Calculations on HfTiS2Se2 (Pm) with PBE+D3(BJ) yield a density of states within about 0.4 eV of the Fermi energy of 0.195 states/eV per atom.
Calculations on a sheet of 1T-HfS2 (P-3m1) (3L) with PBEsol yield an ionization energy of 6.44 eV.
With LDA, we obtain for a substitutional cadmium impurity in bcc In (on 1 of 32 sublattice sites) (remark: doubtful) a density of states within about 0.4 eV of the Fermi energy of 0.502 states/eV per atom.
Calculations on a (10-10) film of AuCuSn2 (≈7-Å-thick layer) with revPBE yield a work function of 4.06 eV.
With PBEsol, we obtain for Ga substituting for Pt in NaPt3B (P6/mmm) (1 in 18) a substitution energy E_sub of 0.16 eV.
With PBEsol, we obtain for the (001) facet of SnTe2 (Pa-3) (7.5 Å thick layer) an ionization energy of 4.33 eV.
Calculations on WMoSeTe3 (P2_1/m) with rev-vdW-DF2 yield a hole effective mass mh* harmonically averaged over directions of 1.723 m_0.
Calculations on Ag2AlInCl8 (P-1) with PBE+D3(BJ) yield an average electron effective mass of 0.58 m_0.
With r2SCAN, we obtain for the (100) facet of Ga2AlAsSb2 (Imm2) (8.6 Å thick layer) a computed electronic band gap of 0.74 eV.
With r2SCAN, we obtain for W2Mo3 (C2/m) a density of states within about 0.2 eV of the Fermi energy of 0.515 states/eV per atom.
With r2SCAN, we obtain for In substituting for Sn in NaSnN (P63mc) (1 in 8) a substitution energy E_sub of 0.70 eV.
Calculations on a germanium dopant on a silicon site in Ti5Si3 (P6_3/mcm) (dopant: Ge, 8.33%) with r2SCAN yield a density of states within about 0.4 eV of the Fermi energy of 0.636 states/eV per atom.
With r2SCAN, we obtain for In5P4As (R3m) a computed minimum direct band gap of 0.712 eV.
With PBE+D3, we obtain for In3GaAl4P6As2 (Pm) (remark: doubtful: it includes the strain energy of another functional's geometry) a formation energy of -0.40 eV atom⁻¹.
With PET-MAD-S 1.6 (machine-learned potential), we obtain for rutile VO2 (P42/mnm) a volume per atom of 9.6 Å^3/atom. Measurements on it find a volume of 9.77 Å³/atom (diffraction).
Calculations on a sheet of BiSb3Se2Te4 (Cm) (2 layers) with RPBE+D3 (remark: doubtful) yield an ionization energy of 4.71 eV.